Computed values

PBEsol gives GaYP2 (P-4m2, No. 115) a lowest optical phonon at the zone centre (negative if imaginary) of 61.34 cm⁻¹.
r²SCAN gives Ga2AlNi3Fe3Ta3 (Imm2, No. 44) a formation energy of -0.29 eV per atom.
MACE-MPA-0 (machine-learned potential) gives TiSiC2 (P-4m2) (+2% uniaxial strain along [001]) an energy relative to the unstrained cell of 1.771 meV/atom and a uniaxial stress, positive in tension of 2.311 GPa.
rev-vdW-DF2 predicts that AlPd2Pt (P4/mmm, No. 123) (remark: without LO-TO splitting) has a highest zone-center phonon frequency of 235 cm⁻¹.
PET-OMat-S (machine-learned potential) gives TaRhRu (P63/mmc) a bulk modulus of 246 GPa.
LDA gives B2NP (Pmn2_1, No. 31) a volume of 8.4 Å³ per atom.
rVV10 predicts that ordered SbSeBr0.25Cl0.75 (Cm, No. 8) has a bulk modulus of 28 GPa.
PBE0+SOC gives SrCaNI (P-3m1) (-0.5% biaxial strain in the (0001) plane) a calculated smallest direct gap of 3.714 eV.
SOGGA gives HgTe (F-43m, No. 216) (+1.2% biaxial strain parallel to (001)) a lowest optical phonon at the zone centre (negative if imaginary) of 109.1 cm⁻¹.
optB88-vdW predicts that ordered Mg0.25Zn0.75Te0.75Se0.25 (Amm2, No. 38) has a mean electron effective mass of 0.08 electron masses.
PBEsol predicts that CaZrTeO6 (P312) has a shear modulus (Hill average) of 46.61 GPa, a Young's modulus (Hill average) of 120.8 GPa, an elastic constant C11 of 226.1 GPa, an elastic constant C12 of 115.8 GPa and an elastic constant C13 of 53.23 GPa.
HSE06 predicts that EuMg2As2 (P-3m1, No. 164) (remark: doubtful) has a calculated band gap of 1.12 eV.
In experiments on unstrained HfN (Fm-3m), the volume is 11.53 Å³/atom (diffraction). r²SCAN gives rock-salt HfN ([111] axis strained uniaxially by -1.2%) a volume of 11.5 Å³ per atom.
rSCAN predicts that AlCo2La (R-3m, No. 166) (with the lattice vectors of LaPd2Al) has a net magnetic moment of 0.80 μB per atom.
MACE-MPA-0 (machine-learned potential) predicts that ordered BeMgSe1.5Te0.5 (R3m, No. 160) has a volume of 23.5 Å³ per atom.
r2SCAN-L predicts that In2GaAsP2 (I-4m2) has a volume of 24.8 Å³ per atom.
PBEsol gives Mo3ZrTi4C4 (R3m, No. 160) a lowest optical phonon at the zone centre (negative if imaginary) of 145.7 cm⁻¹.
PBEsol gives ordered Sn0.5Ge0.5O2 (I-4m2, No. 119) (external pressure of 15 GPa) (remark: without LO-TO splitting) a highest zone-center phonon frequency of 875 cm⁻¹.
r²SCAN gives ScAgSe2 (I-42d, No. 122) a mean electron effective mass of 1.05 electron masses.
HSE06 predicts that ScPt2Ag (P4/mmm) has a lowest optical phonon at the zone centre (negative if imaginary) of 97.05 cm⁻¹.
BEEF-vdW predicts that Pt2RuFe (P4/mmm, No. 123) has a calculated band gap of 0.00 eV.
PBEsol predicts that Sn2InAgBa (Imm2, No. 44) has a longitudinal speed of sound in a polycrystal of 3.256 km/s, a transverse speed of sound in a polycrystal of 1.614 km/s and an elastic Debye temperature of 178.1 K.
TPSS predicts that ordered Mg0.25Cd0.5Zn0.25S (Pm, No. 6) (remark: doubtful: it includes the strain energy of another functional's geometry) has a formation energy of -0.87 eV per atom.
PBEsol predicts that CuNiCaSi2 (I-4m2, No. 119) has a bulk modulus of 111 GPa.
r²SCAN gives In2AlGa3Sb6 (P1) a volume of 30.9 Å³ per atom.
r2SCAN+rVV10 predicts that Ni5Cr (Cmmm, No. 65) has a formation energy of 0.03 eV per atom.
PET-MAD-S 1.6 (machine-learned potential) predicts that ordered Cd0.2Hg0.8Se0.4Te0.6 (I-4m2, No. 119) has an elastic constant C44 of 16.04 GPa, a Poisson's ratio (Hill average) of 0.377, a longitudinal speed of sound in a polycrystal of 2.766 km/s, a transverse speed of sound in a polycrystal of 1.230 km/s and an elastic Debye temperature of 128.7 K.
HSE12 gives ZrMgNa2Se4 (P2/m, No. 10) ((010)-plane biaxial strain: +1%, cell clamped out of plane) a calculated smallest direct gap of 1.766 eV.
SevenNet-0 (machine-learned potential) gives Ga2Ru3Mn (P-3m1, No. 164) an elastic constant C44 of 40.03 GPa, a Poisson's ratio (Hill average) of 0.388, a longitudinal speed of sound in a polycrystal of 5.046 km/s, a transverse speed of sound in a polycrystal of 2.160 km/s and an elastic Debye temperature of 303.7 K.
HSE06 predicts that AlAuS2 (C2/c, No. 15) ((001)-plane biaxial strain: +1.5%, cell clamped out of plane) has a calculated band gap of 1.62 eV.
LDA gives Ga2Zn2MgBa (P-3m1, No. 164) a density of states within about 0.2 eV of the Fermi level of 0.447 states/eV per atom.
HSE06 predicts that PdCs2Te2 (Immm, No. 71) has a calculated smallest direct gap of 2.074 eV.